Simulation summary

Within GGA-PBE, Cr2CuK3O8 in P-3m1 (remark: doubtful) is found to have a me* of 2.57 mₑ.
Within r²SCAN, PdPtMg2 in Fm-3m is found to have a near-Fermi-level density of states (DOS, window half-width ≈ 0.2 eV) of 0.348 states/eV per atom and a mean Fermi speed of 8.178 10⁵ m/s.
Within optB88-vdW, Ag3Sb in Pmm2 (+2% uniaxial strain along [001]) is found to have a volume of 20.9 Å³/atom. When unstrained Ag3Sb (Pmm2) is measured, the volume is 18.69 Å³/atom (diffraction).
YAlN2 in C2/m was studied in rev-vdW-DF2, where its me* equals 0.32 mₑ.
Within GGA-PBEsol, LaB6 in Pm-3m (-3% (111) biaxial strain) is found to have a near-Fermi-level density of states (DOS, window half-width ≈ 0.2 eV) of 0.133 states/eV per atom, an elastic strain energy of 19.77 meV atom⁻¹ and an average in-plane stress (σxx + σyy)/2 (tensile > 0) of -10.36 GPa.
CsRbSbTlCl6 in F-43m was studied in rev-vdW-DF2 (remark: without LO-TO splitting), where its highest phonon wavenumber at q = 0 (without LO–TO splitting) equals 258 cm⁻¹.
Within PBE+U, PtCoHo2O6 in P21/c is found to have a formation enthalpy of -2.61 eV per atom.
Within GGA-PBE, L12 MnPt3 is found to have a calculated density of 17.58 g/cm³, an average distance from each atom to its closest neighbor of 2.776 Å, a lattice parameter along the a axis of 3.925 Å and an average distance from the Pt site to its 12 nearest neighbors of 2.776 Å. Experiment gives MnPt3 (Pm-3m) a = 3.897 Å (diffraction).
InAuCuZr2 in Cmmm was studied in MACE-MPA-0 (machine-learned potential) (remark: without LO-TO splitting), where its highest phonon wavenumber at q = 0 (without LO–TO splitting) equals 219 cm⁻¹.
AlZnEuP2 in P21/m (+0.75% uniaxial strain parallel to [010]) was studied in GGA-PBE, where its maximum spin magnetic moment on a single atom equals 6.547 μB and its stress along the uniaxial loading direction (positive for tension) equals 0.564 GPa.
IrCaO3 in I4/mcm was studied in SevenNet-l3i5 (machine-learned potential), where its formation enthalpy equals -1.57 eV per atom.
Within GGA-PBE, In2GeSiO7 in Cm (+1.5% (100) biaxial strain) is found to have a d_max from In to its first coordination shell of 2.290 Å and a strain component in the direction normal to (100) of -1.585 %.